{"compound": "LuFeO3", "space_group": "Cc, no. 9", "method": "PBE+U", "atomic volume [Å^3/atom]": 12.2, "expt.": "LuFeO3 (Pnma): volume 10.94 Å³/atom (diffraction)"}
{"compound": "Ga2AlN3", "space_group": "P3m1", "system": "+2.4% uniaxial strain along [0001]", "method": "revPBE", "atomic volume [Å^3/atom]": 12.1}